Compound; Space group; Case; experimental value; Method; Result
t-hafnium dioxide; -; -; HfO2 (P21/c): volume = 11.53 Å³/atom (diffraction); SevenNet-l3i5+D3(BJ) (machine-learned potential); atomic volume 11.0 Å3/atom
delta-tungsten mononitride; P-6m2; -; density = 15940 kg/m³ (hexagonal), a = 2.9 Å (hP2); PBEsol; "theoretical density 16.27 g/cm³; average nearest-neighbour interatomic distance 2.185 Å; lattice parameter a 2.843 Å; length of lattice vector c 2.886 Å; mean distance d_avg of the 6 nearest atoms from the N site 2.185 Å"
HfMoTi2O8; Pmmm; -; -; PET-OMat-S (machine-learned potential); lowest zone-centre optic mode frequency (negative when imaginary) -510.2 cm^-1
SrPbZrTiO6; P4mm; +3% uniaxial strain along [001], other dimensions held; -; MACE-MPA-0 (machine-learned potential); "elastic strain energy 3.592 meV/atom; axial stress under uniaxial loading (tensile positive) 2.457 GPa"
TiTaO4; I-4m2; -2% uniaxial strain along [100]; -; MACE-MPA-0 (machine-learned potential); "elastic strain energy 0.677 meV/atom; axial stress under uniaxial loading (tensile positive) -1.180 GPa"
V7CrAs2P4; Cmcm; -; -; PBE; "lattice parameter a 3.269 Å; unit-cell parameter b 13.39 Å; length of lattice vector c 17.49 Å"
gamma-SnF2; P41212; -1% biaxial strain in the (001) plane; -; PBE0@PBE; calculated Eg 4.79 eV
FeSeS; Pmn2_1; +2.4% biaxial strain in the (100) plane, other dimensions held; -; PBEsol; "average nearest-neighbour interatomic distance 2.293 Å; minimum distance from S to its nearest neighbors 2.265 Å; maximum distance from S to its first-shell neighbors 2.481 Å"
gallium monotelluride (GaTe); -; sheet; -; PBEsol; "lattice parameter a 4.065 Å; unit-cell parameter b 23.46 Å; average nearest-neighbour interatomic distance 2.545 Å; thickness d from the bottommost to the topmost atom 5.455 Å"
RbCu2CoO3; Pnma; -; -; PBE+U; atomic volume 19.5 Å3/atom
Zn5SSe3Te; Imm2; -; -; r²SCAN+rVV10; ΔEf -0.78 eV atom⁻¹
hexagonal close-packed nickel; -; -; Ni (phase not stated): Debye temperature = 450 K (limit as T approaches 0 K); MACE-MPA-0 (machine-learned potential); Debye temperature from elastic constants 460.0 K
ScInAl4N6; Cm; +3% biaxial strain in the (001) plane; -; CHGNet 0.3.0+D3(BJ) (machine-learned potential); atomic volume 11.9 Å3/atom
Ti2TaVO8; Pmm2; +3% shear strain between [100] and [001]; -; PBE; net magnetic moment μ 0.13 μB/atom
NbMoO5; Amm2; -; -; HSEsol; calculated Eg 0.00 eV
HfTi3Si2Ge2; Pm; at 6 GPa; -; vdW-DF-cx; density of states within about 0.2 eV of the Fermi energy 0.271 states/eV per atom
HgSiNSb; P3m1; -; -; PBE; "theoretical density 6.794 g/cm³; average nearest-neighbour interatomic distance 2.109 Å; lattice parameter a 3.956 Å; length of lattice vector c 6.572 Å; mean distance d_avg of the 4 nearest atoms from the Sb site 2.669 Å"
BaAgAs; P6_3/mmc; -; volume = 27.32 Å³/atom (diffraction); r2SCAN; atomic volume 27.8 Å3/atom
La2PdNiGa4; Amm2; -1% uniaxial strain along [010]; -; revPBE; "density of states within about 0.2 eV of the Fermi energy 0.680 states/eV per atom; elastic strain energy 0.690 meV/atom; axial stress under uniaxial loading (tensile positive) -1.179 GPa"
mercuric arsenide (Hg3As2); Pn-3m; -; -; PET-MAD-S 1.6 (machine-learned potential); lowest zone-centre optic mode frequency (negative when imaginary) -49.21 cm^-1
Y2ScGaN4; R3m; on the lattice of Y2ScInN4; -; PBEsol; calculated Eg 0.62 eV
SbVAs2I2; P-6m2; -; -; LAK; "density of states within about 0.2 eV of the Fermi energy 0.507 states/eV per atom; spin polarization near EF 34.58 %; largest single-site spin moment (m_max) 1.208 Bohr magnetons"
double perovskite Gd2MnNiO6; -; -; -; PBE+U; atomic volume 11.5 Å3/atom
iron diiodide (FeI2); -; sheet, +2% uniaxial strain along a shortest lattice vector; -; SevenNet-l3i5 (machine-learned potential); "elastic strain energy 0.000 meV/atom; uniaxial stress (tension positive) -0.001 N/m"
sodium lanthanum titanate (NaLaTi2O6); P4/mmm; at 9 GPa; -; PET-OMAD-S+D3(BJ) (machine-learned potential); atomic volume 10.9 Å3/atom
PbF2; P42/mnm; at 2.5 GPa; PbF2 (phase not stated) at ambient pressure: density = 8.445 g/cm³ (298 K); PBEsol; "lattice parameter a 5.472 Å; length of lattice vector c 3.885 Å; theoretical density 7.002 g/cm³; average nearest-neighbour interatomic distance 2.392 Å; mean distance d_avg of the 6 nearest atoms from the Pb site 2.424 Å"
HfNb2TiSi8; Cm; -; -; r²SCAN+rVV10; density of states within about 0.4 eV of the Fermi energy 0.370 states/eV per atom
ordered CsCl0.5Br0.5; Fm-3m; -; -; SevenNet-l3i5 (machine-learned potential); lowest zone-centre optic mode frequency (negative when imaginary) 52.84 cm^-1
Sn3S4Se2; Cm; -0.75% biaxial strain in the (001) plane; -; PBE+D3(BJ); "maximum distance from Se to its first-shell neighbors 2.703 Å; strain component in the direction normal to (001) 0.706 %"
Ti2NbN3; C2/m; C2/m order with 44% unlike pairs; -; PBE; atomic volume 10.0 Å3/atom
Ni3Ta; I4/mmm; on the lattice of Ni3Fe; -; revPBE; "density of states within about 0.2 eV of the Fermi energy 0.342 states/eV per atom; average Fermi velocity 4.739 10⁵ m/s; largest single-site spin moment (m_max) 0.000 Bohr magnetons"
In3B3P5As; P3m1; -1% uniaxial strain along [0001]; -; MACE-MPA-0 (machine-learned potential); atomic volume 18.9 Å3/atom